Computed values

Cs2LiScBr6 (Fm-3m) by PET-OMAD, Reuss's bound at 300 K (on a structure that the potential relaxed and DFT didn't) → Reuss bulk modulus at 300 K by a learned potential 16 GPa
delafossite cuprous chromite by a learned potential, Reuss's bound at 300 K, on a structure that the potential relaxed and DFT didn't → Reuss bulk modulus at 300 K by a learned potential 158.6 GPa [experiment: bulk modulus 156 GPa (3-layer polytype, powder, synchrotron XRD in diamond anvil cell)]